First-principles data

With mBEEF, we obtain for sodium chloride (NaCl$_2$) (#139) an atomic volume of 28 Å³/atom.

With r2SCAN-L, we obtain for lithium yttrium platinum silicide (LiYPtSi) (#216) an atomic volume of 17 Å³/atom.

With PET-MAD-S 1.6 (machine-learned potential), we obtain for SrMgNF (#160) an atomic volume of 19 Å³/atom.

With PBEsol, we obtain for barium gallium lead oxide (BaGa$_2$PbO$_6$) (#148) an atomic volume of 15 Å³/atom.

Calculations on vanadium germanide (VGe) (#198) with PET-OMat-S (machine-learned potential) yield an atomic volume of 15 Å³/atom.

Calculations on Cd$_2$Pb$_2$SSe$_3$ (#6) with PBEsol yield an atomic volume of 25 Å³/atom.

With TM, we obtain for In4Al2AsSb5 (P3m1) (-2% biaxial strain in the (0001) plane) an atomic volume of 31 Å³/atom.

With rVV10, we obtain for NbSnS2Se2 (P-1) an atomic volume of 24 Å³/atom.

Experiment gives Ga2S3 (Cc) a volume of 21.34 Å³/atom (294 K, diffraction). Calculations on monoclinic gallium(III) sulfide (#9) with PBEsol yield an atomic volume of 21 Å³/atom.

Calculations on Ni$_5$SiAs (#123) with HSE06 yield an atomic volume of 11 Å³/atom.

With HISS+SOC, we obtain for In$_3$BN$_2$P$_2$ (#115) ((001) in-plane biaxial strain of +0.75%) an atomic volume of 16 Å³/atom.

Calculations on Cd$_2$MgAsClI$_2$ (#6) with PBEsol yield an atomic volume of 34 Å³/atom.

With r2SCAN, we obtain for ordered Cd$_{0.8}$Hg$_{0.2}$S (#119) an atomic volume of 26 Å³/atom.

With PBEsol, we obtain for intermetallic La$_4$Hf (#166) (2 GPa) an atomic volume of 29 Å³/atom.

With MACE-MPA-0 (machine-learned potential), we obtain for SnZnCu$_2$Se$_3$S (#8) an atomic volume of 23 Å³/atom.

With MACE-MPA-0 (machine-learned potential), we obtain for intermetallic RuRh$_2$Pt (#139) an atomic volume of 14 Å³/atom.

Calculations on hafnium tungsten molybdenum silicide (HfW$_2$MoSi$_4$) (#6) with MACE-MPA-0 (machine-learned potential) yield an atomic volume of 15 Å³/atom.

With PBEsol, we obtain for intermetallic Zr$_3$RhPd$_2$Al$_3$ (#189) an atomic volume of 17 Å³/atom.

With LDA, we obtain for MoSi2-type AlAu$_2$ ((001) in-plane biaxial strain of -0.5%) an atomic volume of 16 Å³/atom.

Calculations on Ti6In2N (Fm-3m) with PBEsol yield an atomic volume of 16 Å³/atom.

With PET-OMat-S (machine-learned potential), we obtain for Pb3Sn2SeTe4 (R-3m) (+0.8% biaxial strain in the (11-20) plane) an atomic volume of 34 Å³/atom.

Calculations on zirconium gallium oxide (Zr$_2$GaO) (#8) with MACE-MPA-0 (machine-learned potential) (remark: doubtful: it relaxed to a cell whose proportions differ from the given one's by over 8%) yield an atomic volume of 16 Å³/atom.

Calculations on tantalum zirconium titanium nitride (TaZr$_3$Ti$_2$N$_6$) (#164) with r2SCAN+SOC yield an atomic volume of 11 Å³/atom.

Calculations on Hg$_3$NI$_3$ (#6) with PBEsol yield an atomic volume of 30 Å³/atom.

With HSE06, we obtain for LaAgO (P4/nmm) an atomic volume of 22 Å³/atom.

Calculations on NaRbBi2S4 (C2) with r2SCAN yield an atomic volume of 29 Å³/atom.

Experimentally, unstrained ZnTe (F-43m) has a volume of 28.22 Å³/atom (diffraction). With Stillinger-Weber (force field), we obtain for ZnTe (F-43m) (-2.4% uniaxial strain along [110]) an atomic volume of 28 Å³/atom.

As measured, BaZnO2 (P3121) has a volume of 16.84 Å³/atom (diffraction). With rigid-ion Morse (force field), we obtain for barium zincate (#63) an atomic volume of 15 Å³/atom.

In the lab, unstrained La2O3 (Ia-3) shows a volume of 18.62 Å³/atom (diffraction). With HSE06, we obtain for hexagonal lanthanum oxide (uniaxially strained by +1.5% along [1-100]) an atomic volume of 16 Å³/atom.

With HSE06, we obtain for Zn$_2$Pb$_2$Se$_3$Te (#5) an atomic volume of 32 Å³/atom.

Calculations on LaSn (Cmcm) with HSE06 yield an atomic volume of 32 Å³/atom.

Calculations on Ti2NbTe2 (I4/mmm) with HSE06+D3(BJ) yield an atomic volume of 20 Å³/atom.